* CdCl2 in R-3m: revPBE+D3(BJ) mean atomic volume 24.5 A^3/atom; vs experiment: volume = 24.94 Å³/atom (diffraction)
* rock salt MgO, pressurized to 1.5 GPa: r2SCAN mean atomic volume 9.2 A^3/atom; vs experiment: MgO (Fm-3m) at ambient pressure: volume = 9.34 Å³/atom (296 K, diffraction)
* Na3As-type Na3P: PBEsol mean atomic volume 23.1 A^3/atom; vs experiment: volume = 23.32 Å³/atom (165 K, diffraction)
* Ga4TeSe2S in No. 156: PET-MAD-S 1.6+D3(BJ) (machine-learned potential) mean atomic volume 24.9 A^3/atom
* Sr2TaSnO6 in No. 123, pressurized to 5 GPa: r2SCAN mean atomic volume 13.1 A^3/atom
* HfVN2 in No. 123, spin-polarized, FM: PBEsol mean atomic volume 10.1 A^3/atom
* InGaPAs in Pmn21, +2% biaxial strain in the (001) plane: PET-MAD-S 1.6+D3(BJ) (machine-learned potential) mean atomic volume 24.3 A^3/atom
* LaMnSi2 in No. 63: PBEsol mean atomic volume 18.0 A^3/atom; vs experiment: volume = 18.86 Å³/atom (293 K, diffraction)
* TaSi2 in No. 139: r2SCAN mean atomic volume 14.6 A^3/atom; vs experiment: TaSi2 (P6422): volume = 14.47 Å³/atom (diffraction)
* Cr3PbP in No. 113: PET-OMat-S (machine-learned potential) mean atomic volume 16.1 A^3/atom
* LaIr3Ge2 in No. 191: optB88-vdW mean atomic volume 18.3 A^3/atom
* Hf5InN6 in No. 12: PBEsol mean atomic volume 11.5 A^3/atom